DFT results

- L12 Pd3Sn in Pm-3m, (111) surface, 6.9 Å film: LDA (remark: doubtful: it includes the strain energy of another functional's geometry) surface energy 1.53 J/m²
- GaAs, thin (110)-oriented layer, about 8 Å thick: HSE06@PBE electron affinity 3.67 eV
- TaTlS3 in Pnma: HSE06@PBE calculated smallest direct gap 1.266 eV [measured: band gap = 0.78 eV (chain structure of edge-sharing double octahedra, powder, optical measurement)]
- SnNiAu in I4/mmm: PET-OMat-S (machine-learned potential) elastic constant C44 23.83 GPa, Poisson's ratio (Hill average) 0.378, longitudinal speed of sound in a polycrystal 3.460 km/s, transverse speed of sound in a polycrystal 1.534 km/s, elastic Debye temperature 197.2 K